Simulation summary

Formula; Space group; Case; Theory; Remark; Average volume per atom [Å^3/atom]; measured
tetragonal Mg2Zn3S4Se; I-4m2; -; r2SCAN meta-GGA; -; 21.4; -
orthorhombic MgZnO2; Pmmn; under an applied pressure of 12 GPa; rigid-ion Morse (force field); -; 8.8; -
tetragonal Co3GeAl2; P4/mmm; -; DFT-LDA; doubtful; 11.1; -
YAgNiB2C; I-4m2; -; N12; -; 11.9; -
orthorhombic Au3In; Pmmn; -; r2SCAN meta-GGA; -; 18.4; volume = 17.98 Å³/atom (diffraction)
trigonal MgZn5S3Se3; P3m1; -; PBEsol+U; -; 20.9; -
rhombohedral BiScF6; R-3; -; GGA-PBEsol; -; 19.0; -
Ta4NbW; C2/m; +1.6% biaxial strain in the (010) plane; MS0; -; 17.4; -
monoclinic Tl2SrPb2Se4; C2/m; -; r2SCAN meta-GGA; -; 32.8; -
tetragonal BaEu4Y; P4/mmm; -; GGA-PBEsol; -; 38.9; -
tetragonal HfZr4Au; P4/mmm; -; r²SCAN+SOC; -; 22.0; -
monoclinic Ta3NbGa4; Cm; -; r²SCAN+SOC; -; 16.2; -
cubic LiZrCu4; F-43m; -; HSE06 hybrid DFT; -; 14.2; -
monoclinic InGaP2; Cm; -; MACE-MPA-0 (machine-learned potential); -; 23.8; -
tetragonal BeSiBi2; I-42d; -; r²SCAN+SOC; -; 27.3; -
NbCoSi; F-43m; +3% uniaxial strain along [111]; rSCAN; -; 14.8; -